Calculations on α-WSi2 with LAK yield a compression modulus of 232 GPa. Measurements on it find a bulk modulus of 222 GPa.

With r²SCAN+D3, we obtain for bismuthinite (Bi2S3) [Pnma] a compression modulus of 35 GPa. As measured, it has a bulk modulus of 36.6 GPa (pressure-volume equation of state).

Calculations on CsTi3Bi5 [P6/mmm] with PBEsol, Reuss's bound, as under hydrostatic pressure yield a compression modulus of 19 GPa.

With DFT-PBEsol, we obtain for fcc Ir [Fm-3m] a compression modulus of 389 GPa. Experimentally, it has a bulk modulus of 371 GPa (polycrystal, 298 K).

Calculations on C15 Fe2Zr [#227] with optB88-vdW yield a compression modulus of 159 GPa. Measurements on it find a bulk modulus of 148.2 GPa (longitudinal and transverse sound velocities).

With AM05, we obtain for honeycomb IrLi2O3 a compression modulus of 123 GPa. Measurements on it find a bulk modulus of 106 GPa (single crystal, synchrotron single-crystal XRD to 3.8 GPa).

Calculations on gray As [#166] with rev-vdW-DF2 yield a compression modulus of 46 GPa. Measurements on it find a bulk modulus of 41.2 GPa (single crystal, single-crystal X-ray diffraction in helium at room temperature).

Calculations on perovskite SnCaO3 with r²SCAN, Reuss's bound at 300 K yield a compression modulus of 159 GPa. As measured, it has a bulk modulus of 163 GPa (GdFeO3-type perovskite, isothermal, from high-pressure compression).

Calculations on B2 TlCl with AM05 yield a compression modulus of 24 GPa. In the lab, it shows a bulk modulus of 23.6 GPa.

Calculations on filled skutterudite CeFe4P12 [Im-3] with HSE06+D3 yield a compression modulus of 181 GPa. Experiment gives it a bulk modulus of 162 GPa (filled skutterudite, high-pressure X-ray diffraction).

Calculations on zinc blende AlP with MS2 yield a compression modulus of 92 GPa. Experiment gives it a bulk modulus of 95 GPa.

Calculations on L12 ScAl3 [Pm-3m] with HSEsol yield a compression modulus of 96 GPa. As measured, it has a bulk modulus of 91.5 GPa (L12 ordered cubic, 298 K).

With hybrid DFT (HSE06), we obtain for calcite CaCO3 [#167] a compression modulus of 79 GPa. In experiments on it, the bulk modulus is 70 GPa (calcite, from single-crystal elastic constants).

With DFT (LDA), we obtain for alpha-InCuSe2 a compression modulus of 70 GPa. Measurements on InCuSe2 (I-42d) find a bulk modulus of 62 GPa (chalcopyrite).

With DFT (LDA), we obtain for cubic BAs [#216] a compression modulus of 147 GPa. When it is measured, the bulk modulus is 148 GPa (cubic).

With r²SCAN, Reuss's bound at 300 K, we obtain for rhombohedral AlLaO3 a compression modulus of 192 GPa. Experiment gives AlLaO3 (R-3c) a bulk modulus of 195.8 GPa (average of Carpenter et al.'s measured elastic constants).

Calculations on barite (BaSO4) with r²SCANh yield a compression modulus of 59 GPa. Measurements on it find a bulk modulus of 58.9 GPa (barite, isotropic polycrystal average).

With DFT (r2SCAN), we obtain for WCaO4 [#88] a compression modulus of 85 GPa. When it is measured, the bulk modulus is 74 GPa (scheelite, powder, ADXRD in diamond-anvil cell).

Calculations on beta-GaS [P63/mmc] with vdW-DF-cx yield a compression modulus of 32 GPa. Experiment gives it a bulk modulus of 37 GPa.

With vdW-DF3-opt2, we obtain for CsSCN [#62] a compression modulus of 16 GPa. Experiment gives it a bulk modulus of 13.2 GPa (adiabatic).

With RPA, we obtain for MnP-type NiSi [#62] (geometry: r2SCAN) a compression modulus of 172 GPa. As measured, NiSi (Pnma) has a bulk modulus of 165 GPa (powder, 300 K, synchrotron X-ray diffraction in a diamond anvil cell).

Calculations on Zn2Ca [#74] with optB86b-vdW yield a compression modulus of 49 GPa.

With vdW-DF2, we obtain for rock salt SnTe a compression modulus of 32 GPa. Experiment gives it a bulk modulus of 42 GPa (rock-salt).

Calculations on rhombohedral Bi [#166] with r²SCANh, Reuss's bound, as under hydrostatic pressure yield a compression modulus of 24 GPa. Experimentally, it has a bulk modulus of 32.5 GPa (trigonal, single crystal, 300 K, Reuss value derived from single-crystal elastic constants).

With revTPSS, we obtain for monoclinic WZnO4 a compression modulus of 155 GPa. As measured, it has a bulk modulus of 145 GPa (wolframite, powder, high-pressure x-ray diffraction).

With rVV10, we obtain for cubic SnBaO3 [#221] a compression modulus of 136 GPa. Experiment gives it a bulk modulus of 146 GPa (cubic, ceramic).

Calculations on CuCa2O3 [#71] with HSEsol, Reuss's bound, as under hydrostatic pressure yield a compression modulus of 126 GPa.

With DFT (r2SCAN), we obtain for pyrochlore Zr2La2O7 a compression modulus of 170 GPa. Experimentally, it has a bulk modulus of 168 GPa (powder, synchrotron XRD in a diamond anvil cell).

Calculations on rhombohedral B4C with PBE0 yield a compression modulus of 240 GPa. In the lab, B4C (R-3m) shows a bulk modulus of 234.9 GPa (ceramic, 298 K, ultrasonic).

Calculations on wolframite-type WMgO4 with PBE+U yield a compression modulus of 134 GPa. As measured, it has a bulk modulus of 144 GPa (single crystal, high-pressure single-crystal diffraction of Macavei and Schulz).

Calculations on diopside (MgCaSi2O6) [#15] with r²SCAN, Reuss's bound, as under hydrostatic pressure yield a compression modulus of 112 GPa. Experimentally, MgCaSi2O6 (C2/c) has a bulk modulus of 113 GPa (clinopyroxene, elasticity measurement).

With DFT (r2SCAN), we obtain for B2 AgMg [#221] a compression modulus of 71 GPa. In the lab, it shows a bulk modulus of 66.2 GPa (single crystal, 250 K, adiabatic).